{"compound": "orthorhombic ScGe2", "space_group": "Cmcm", "system": "-1% biaxial strain parallel to (001)", "method": "HSE12s", "remark": "without LO-TO splitting", "highest zone-center phonon [cm⁻¹]": 288}
{"compound": "tetragonal SnNbTi2", "space_group": "P4/mmm", "method": "SOGGA11", "remark": "without LO-TO splitting", "highest zone-center phonon [cm⁻¹]": 242}
{"compound": "orthorhombic ZnCd2S2Te", "space_group": "Imm2", "method": "PET-OMAD-S (machine-learned potential)", "remark": "without LO-TO splitting", "highest zone-center phonon [cm⁻¹]": 277}
{"compound": "orthorhombic ordered Ge0.5Si0.5O2", "space_group": "Cmmm", "method": "r2SCAN", "remark": "without LO-TO splitting", "highest zone-center phonon [cm⁻¹]": 906}
{"compound": "tetragonal Ga2RuCa", "space_group": "P4/mmm", "method": "PBEsol", "remark": "without LO-TO splitting", "highest zone-center phonon [cm⁻¹]": 227}
{"compound": "tetragonal KN3", "method": "PBEsol", "remark": "without LO-TO splitting", "highest zone-center phonon [cm⁻¹]": 2099, "expt.": "highest zone-centre phonon = 2030 cm⁻¹ (powder, IR spectroscopy)"}
{"compound": "monoclinic Al4WTi3", "space_group": "C2", "method": "PBEsol", "remark": "without LO-TO splitting", "highest zone-center phonon [cm⁻¹]": 404}
{"compound": "Ba2CdAl2O6", "space_group": "C2/m", "method": "r2SCAN", "remark": "without LO-TO splitting", "highest zone-center phonon [cm⁻¹]": 924}
{"compound": "La4N2S3", "space_group": "C2/c", "system": "-3% uniaxial strain along [010]", "method": "r2SCAN", "remark": "without LO-TO splitting", "highest zone-center phonon [cm⁻¹]": 542}
{"compound": "rhombohedral Al2ScCNO", "space_group": "R-3m", "method": "SevenNet-l3i5+D3(BJ) (machine-learned potential)", "remark": "without LO-TO splitting", "highest zone-center phonon [cm⁻¹]": 745}
{"compound": "monoclinic TaK3Se3S", "space_group": "Cm", "method": "PBEsol", "remark": "without LO-TO splitting", "highest zone-center phonon [cm⁻¹]": 427}
{"compound": "tetragonal LuLiOS", "space_group": "P4/nmm", "system": "keeping the LiLaOS lattice", "method": "PBEsol", "remark": "without LO-TO splitting", "highest zone-center phonon [cm⁻¹]": 482}
{"compound": "trigonal SiP", "space_group": "P-3m1", "system": "+1% biaxial strain parallel to (0001)", "method": "rev-vdW-DF2", "remark": "without LO-TO splitting", "highest zone-center phonon [cm⁻¹]": 538, "expt.": "unstrained SiP (Cmc21): highest zone-centre phonon = 554 cm⁻¹ (polarised Raman)"}
{"compound": "tetragonal CuCdAu2Sc2", "space_group": "I4/mmm", "method": "HSE06", "remark": "without LO-TO splitting", "highest zone-center phonon [cm⁻¹]": 262}
{"compound": "rhombohedral HgAsP", "space_group": "R3m", "method": "PBEsol", "remark": "without LO-TO splitting", "highest zone-center phonon [cm⁻¹]": 416}
{"compound": "orthorhombic MoHf2", "space_group": "Cmcm", "method": "r2SCAN", "remark": "without LO-TO splitting", "highest zone-center phonon [cm⁻¹]": 192}
{"compound": "tetragonal Lu2Ba3O7", "space_group": "I4/mmm", "method": "HSE06", "remark": "without LO-TO splitting", "highest zone-center phonon [cm⁻¹]": 522}
{"compound": "rhombohedral Al5NAs4", "space_group": "R3m", "method": "PBEsol", "remark": "without LO-TO splitting", "highest zone-center phonon [cm⁻¹]": 678}
{"compound": "CrB-type VB", "space_group": "Cmcm", "system": "+2.4% biaxial strain parallel to (100)", "method": "PET-OMAD-S (machine-learned potential)", "remark": "without LO-TO splitting", "highest zone-center phonon [cm⁻¹]": 720}
{"compound": "trigonal ordered InP0.5As0.5", "space_group": "P3m1", "system": "+2.4% (0001) biaxial strain, out-of-plane dimension fixed", "method": "PBEsol", "remark": "without LO-TO splitting", "highest zone-center phonon [cm⁻¹]": 306}
{"compound": "monoclinic BiS2", "space_group": "C2/c", "method": "PET-OMat-S (machine-learned potential)", "remark": "without LO-TO splitting", "highest zone-center phonon [cm⁻¹]": 434}
{"compound": "trigonal PtLiRbF6", "space_group": "P312", "method": "r2SCAN", "remark": "without LO-TO splitting", "highest zone-center phonon [cm⁻¹]": 592}
{"compound": "trigonal CdSn2Pb2Te5", "space_group": "P3m1", "method": "PBEsol", "remark": "without LO-TO splitting", "highest zone-center phonon [cm⁻¹]": 165}
{"compound": "monoclinic Hg3GeSe4", "space_group": "C2", "method": "HSE06+D3(BJ)", "remark": "without LO-TO splitting", "highest zone-center phonon [cm⁻¹]": 312}
{"compound": "CsPbCO3F", "space_group": "P-6m2", "system": "+1.5% biaxial strain in the (0001) plane, other dimensions held", "method": "r2SCAN", "remark": "without LO-TO splitting", "highest zone-center phonon [cm⁻¹]": 1414, "expt.": "unstrained CsPbCO3F (P-6m2): highest zone-centre phonon = 1407 cm⁻¹ (vibrational spectroscopy)"}
{"compound": "Ti4CuAg", "space_group": "Cmmm", "method": "PBEsol", "remark": "without LO-TO splitting", "highest zone-center phonon [cm⁻¹]": 301}
{"compound": "SrCaLaTaO6", "space_group": "Cm", "method": "SevenNet-0 (machine-learned potential)", "remark": "without LO-TO splitting", "highest zone-center phonon [cm⁻¹]": 736}
{"compound": "cubic CuRuHf2", "space_group": "Fm-3m", "system": "uniaxial [110] strain of -1.6%", "method": "HSE06", "remark": "without LO-TO splitting", "highest zone-center phonon [cm⁻¹]": 169}
{"compound": "orthorhombic Ga3Ti2N5", "space_group": "Imm2", "method": "PBEsol", "remark": "without LO-TO splitting", "highest zone-center phonon [cm⁻¹]": 666}
{"compound": "Li3BN2", "space_group": "P42/mnm", "system": "at 5 GPa", "method": "HSE06", "remark": "without LO-TO splitting", "highest zone-center phonon [cm⁻¹]": 1772}
{"compound": "orthorhombic RhZrSi", "space_group": "Pnma", "method": "r2SCAN", "remark": "without LO-TO splitting", "highest zone-center phonon [cm⁻¹]": 382}
{"compound": "orthorhombic AgPdScY", "space_group": "Amm2", "method": "PBEsol", "remark": "without LO-TO splitting", "highest zone-center phonon [cm⁻¹]": 211}